First-principles data

Formula, Symmetry, System, experiment, Theory, Remark, Result
FrK2I2Br, Cm, -, -, PET-MAD-S 1.6 (machine-learned potential), -, formation energy -1.89 eV atom⁻¹
Y4Al3GaO12, P-1, -, -, PBEsol, -, direction-averaged optical dielectric constant 4.238; directionally averaged long-wavelength refractive index 2.059
Pb2Sn2SSe3, Pmm2, -, -, BEEF-vdW, doubtful: the gap is so narrow that the bands may be inverted, hole effective mass mh* harmonically averaged over directions 0.124 m_e
Ba4Zn2BiAsSb2, Pm, -, -, r2SCAN, without LO-TO splitting, highest Γ-point phonon frequency 185 cm^-1
Pt2AuCu, P4mm, -, -, PBEsol, -, ρ0λ averaged over transport directions 7.724 10⁻¹⁶ Ω m²; in-plane ρ0 × λ (⊥ c) 6.590 10⁻¹⁶ Ω m²; c-axis resistivity–mean free path product 11.78 10⁻¹⁶ Ω m²; VRH Poisson's ratio 0.368; longitudinal sound speed in the polycrystalline material 4.100 km s⁻¹; vt (polycrystal) 1.871 km s⁻¹
CaTiO3 (calcium titanate), R-3, -, "CaTiO3 (Pnma): formation enthalpy -1661 kJ/mol (298 K, Kubaschewski's thermochemical tables)", LDA, doubtful: it includes the strain energy of another functional's geometry, formation energy -3.53 eV atom⁻¹
TaRu2, Cmmm, -, -, HSE06, -, cell volume per atom 14.8 Å³/atom
Mg2RuGa3, R-3m, -, -, mBEEF, doubtful: it includes the strain energy of another functional's geometry, formation energy -0.39 eV atom⁻¹
CaLaPdZn2, C2, -, -, AM05, -, electronic density of states near the Fermi level (within about 0.4 eV) 0.626 states/eV per atom; mixing energy relative to Ca2PdZn2 and La2PdZn2 in the Immm structure 13.48 meV/atom
Li2TiO3, Cmmm, on the lattice of Li2ZrO3, -, HSE06, without LO-TO splitting, highest Γ-point phonon frequency 617 cm^-1
MnSnAl, P4_2/mmc, -, -, HSE06, doubtful, Hill shear modulus 31.34 GPa; modulus of elasticity (Hill average) 77.23 GPa; elastic stiffness coefficient c11 99.94 GPa; elastic stiffness coefficient c12 5.66 GPa; elastic stiffness coefficient c13 32.27 GPa; elastic stiffness coefficient c33 94.88 GPa
BaTa2F6, P-31m, -, -, HSE06, -, formation energy -2.74 eV atom⁻¹
FrCsAgAlCl6, F-43m, -, -, PET-MAD-S 1.6 (machine-learned potential), -, Hill shear modulus 15.73 GPa; modulus of elasticity (Hill average) 40.42 GPa; elastic stiffness coefficient c11 50.39 GPa; elastic stiffness coefficient c12 21.82 GPa; elastic stiffness coefficient c44 16.76 GPa; VRH Poisson's ratio 0.285
Ba3SSe2, P-3m1, -, -, PET-MAD-S 1.6 (machine-learned potential), -, cell volume per atom 35.3 Å³/atom
CsBrF2, Pnnm, +1.5% equibiaxial strain in (010), -, SevenNet-0 (machine-learned potential), doubtful: it relaxed to a cell whose proportions differ from the given one's by over 8%, strain energy 0.757 meV/atom; average in-plane stress (tensile positive) 0.264 GPa
Ba2CaWO6 (barium calcium tungstate), I4/m, -, -, HSE06+BSE, -, Eb (lowest direct exciton) 0.881 eV; BSE refractive index at 589 nm 2.186
Ti3W3Si4, Amm2, -, -, r2SCAN, -, computed Eg 0.00 eV
Ba2TaSnO6, P4/mmm, at 4 GPa, -, r2SCAN-L, -, cell volume per atom 14.2 Å³/atom
Ba2Bi, I4/mmm, -, -, PBEsol, -, cell volume per atom 42.9 Å³/atom
ScTaO4 (scandium tantalate), I-4m2, -2.25% uniaxial strain parallel to [001], -, r2SCAN, -, cell volume per atom 13.1 Å³/atom
LaMnNbO6, P312, -, -, MS0, -, computed Eg 3.08 eV
LaPdIn2Si, Imm2, -, -, r2SCAN, -, formation energy -0.63 eV atom⁻¹
Mg5O2Te3, I-4m2, -, -, LDA, -, electron effective mass 0.18 m_e
Nb4W5, P-3m1, -, -, PET-OMat-S (machine-learned potential), -, cell volume per atom 17.0 Å³/atom